Simulation summary

HSE gives Co1 Ru5 Sn6 (C2/m) ((001) biaxial strain, ε = -2.4%) a magnetization M of 0.39 Bohr magnetons per atom.

PET-OMAD-S (machine-learned potential) predicts that ZnInGaSe3Te (P1) (+2.4% uniaxial strain along [100], other dimensions held) has a strain energy Es of 2.302 meV atom⁻¹ and an axial stress under uniaxial loading (tensile positive) of 1.139 GPa.

LDA predicts that C₄H₄O₂ (P2₁) (under 2 GPa) has a theoretical band gap of 3.31 eV.

r²SCAN gives Ga1 In5 Sb6 (P3m1) a theoretical density of 5.558 g/cm3, a mean nearest-neighbor separation of 2.793 Å, a lattice parameter a of 4.575 Å, a lattice parameter c of 22.65 Å and an avg. NN distance at the Sb site (4 neighbors) of 2.812 Å.

MS-PBEl predicts that Bi1 P1 Pd12 Y2 (I4/mmm) (remark: doubtful: it includes the strain energy of another functional's geometry) has a formation energy per atom of -0.49 eV per atom.

r²SCAN gives As1 Ca1 F1 (Cmcm) (remark: doubtful: the k-mesh, or the interpolation on it, may be too coarse) a density of states within about 0.2 eV of the Fermi energy of 0.112 states/eV per atom.

GGA-PBEsol gives Ni2 Si3 V1 (I-42d) a theoretical band gap of 0.00 eV.

HISS gives SrMnZnAs (P4/nmm) a theoretical band gap of 0.00 eV.

GGA-PBEsol gives Cd2 Fe3 Zn1 (P4/mmm) (remark: without LO-TO splitting) a highest Γ-point phonon frequency of 259 cm-1.

SCAN gives Ge1 Li2 Se4 Sr1 (I-42m) (under 1 GPa) a conduction-band effective mass of 0.38 m₀.

GGA-PBEsol predicts that Cu2 Li1 P2 Yb1 (P-3m1) has a C44 of 52.02 GPa, an isotropic Poisson ratio (VRH) of 0.245, a polycrystalline longitudinal elastic wave velocity vl of 4.981 km/s, a transverse wave speed cT in a polycrystalline solid of 2.893 km/s and a Debye temperature from elastic constants of 394.2 K.

GFN1-xTB (tight binding) gives RuCo2Ni2Si10 (R3m) (at 12 GPa) a volume of 13.6 Å³/atom.

HSE gives Co1 Cu2 Ni2 (I4mm) a magnetization M of 0.63 Bohr magnetons per atom.

HSE gives Hg2 Pb1 S3 (Cc) a theoretical minimum direct band gap of 2.169 eV and a median energy of optical excitations of 4.986 eV.

r²SCAN predicts that B1 Sn3 Zr5 (P6₃/mcm) has a lattice parameter a of 8.552 Å, a lattice parameter c of 5.831 Å, a theoretical density of 7.401 g/cm3 and a mean nearest-neighbor separation of 2.722 Å.

r²SCAN+D3(BJ) predicts that stannous oxide (SnO) (Pmn2₁) has a volume of 19.2 Å³/atom. Experiment gives SnO (P4/nmm) a volume of 18.13 Å³/atom (296 K, diffraction).

LAK gives Al3 Cu10 Ni1 (P3m1) (under 16 GPa) (remark: doubtful) a density of states within about 0.4 eV of the Fermi energy of 0.350 states/eV per atom.

SCAN0 gives Cu1 P1 S3 (P4₂/mnm) a theoretical band gap of 2.99 eV. Experiment gives it a band gap of 2.2 eV (298 K, UV-vis diffuse reflectance).

r²SCAN predicts that Ca2Pd3AgGa4 (P-4m2) (+0.5% biaxial strain in the (001) plane) has a strain perpendicular to the (001) plane of -0.729 %.

r²SCAN+D3(BJ) predicts that tantalum diselenide (TaSe₂) (R-3m) ((0001) biaxial strain, ε = +0.8%) has a density of states within about 0.2 eV of the Fermi energy of 0.561 states/eV per atom, a mean Fermi speed of 4.842 10⁵ m/s, a strain energy Es of 1.411 meV atom⁻¹ and an avg. in-plane stress (+ = tension) of 1.242 GPa.

r²SCAN predicts that Fe2 Si2 Th1 (I4/mmm) (uniaxial [100] strain of -3.6%) has a volume of 15.3 Å³/atom.

r²SCAN gives Sn3CoNi12 (P4/mmm) a formation energy per atom of -0.09 eV per atom.

OFR2 predicts that In1 Ni4 Pt1 (P-6m2) has a theoretical band gap of 0.00 eV.

GGA-PBEsol predicts that ScGa (Pnma) has a Debye temperature from elastic constants of 403.2 K.